Calculated properties

Task: estimate the DFT-LDA result for perovskite KCuF3 (space group I4/mcm).
Answer: spin magnetic moment of Cu 0.00 μB
Experiment gives it an ordered moment of 0.49 μB (for Cu).

Q: What does DFT-LDA give for Ba3MgSb2O9 (space group P63/mmc)?
A: The computed smallest direct band-gap energy Eg,dir is 3.23 eV.